Computed values

* Mg3HgTe4 in I-42m: r2SCAN compression modulus 38 GPa
* KZn2(HPO4)(PO4) in P-1, (101) surface: r2SCAN surface energy σ 0.43 J/m²
* ordered Mg0.8Cd0.2O in C2/m: HSE06 calculated band gap 4.43 eV
* FeO11P4 in P-1: r2SCAN+U rigidity modulus 29 GPa, elastic modulus (E) 67 GPa
* orthorhombic FeGaO3: HSE06 calculated smallest direct gap 3.86 eV; vs experiment: FeGaO3 (rhombohedral, R3c): band gap = 2.26 eV (film, nanostructure, UV-vis absorption)
* tetragonal Cr2CuO4 in I4_1/amd: r2SCAN+U+rVV10 rigidity modulus 84 GPa, elastic modulus (E) 219 GPa
* B2InO6Sc in R-3: r2SCAN D_calc 4.49 g/cm^3, E_hull (compound itself excluded from the hull) -3 meV/atom, cohesive energy of the solid 6.37 eV atom⁻¹
* BaCu2O10PtSr2Y2 in Cm: r2SCAN+U V/N 13.8 Å3/atom
* LiFeGeO4 in R3: HSE06 (remark: the magnetic order is undecided) net spin moment 0.00 μB/atom
* CsH3Li2O3 in P2_1/m: r2SCAN net spin moment 0.00 μB/atom
* Pb4S4SnTe in R3m: HSE06+D3 V/N 26.3 Å3/atom
* Ag2HgSiTe4 in I-4: r2SCAN heat of formation -0.14 eV atom⁻¹
* Ca3Pd6Bi5 in Immm: r2SCAN calculated band gap 0.00 eV
* Li2NiO2 in P-3m1: r2SCAN+U maximum local magnetic moment 1.69 μB, saturation magnetic polarisation J_s 0.00 T, energy gain of the FM state over the most stable alternative spin configuration -1 meV per magnetic atom
* InSbS2 in R-3m: r2SCAN+rVV10 rigidity modulus 19 GPa, elastic modulus (E) 52 GPa
* Ga2Se5 in C2: r2SCAN heat of formation -0.47 eV atom⁻¹
* NdNiSn in Pnma: anisotropic Eliashberg theory in r2SCAN r2SCAN superconducting critical temperature from the anisotropic Eliashberg equations 1.2 K
* F4MgSr in C2/c: r2SCAN compression modulus 76 GPa
* Co2FeSi in Fm-3m: the RPA on formation and cohesion (on r2SCAN's orbitals) (remark: from ferromagnetic hcp Co) RPA-calculated E_form -0.286 eV atom⁻¹; vs experiment: formation enthalpy = -154 kJ/mol (powder, 298 K, high-temperature direct synthesis calorimetry)
* AsInTe3 in Cmc2_1: G0W0 with spin-orbit coupling calculated band gap 0.45 eV
* SrY2F8 in C2/m, (401) surface: r2SCAN surface energy σ 0.58 J/m²
* GdNi2B2 in C2/c, transition: Curie: r2SCAN magnetic disordering energy 5 meV per spin, local magnetic moment size in the magnetically disordered state relative to the ordered state 100 %, pressure change on spin disordering 0.0 GPa
* Ni17Zr2 in R-3m: r2SCAN compression modulus 205 GPa
* MnV2TeO7 in P-1: r2SCAN+U heat of formation -2.10 eV atom⁻¹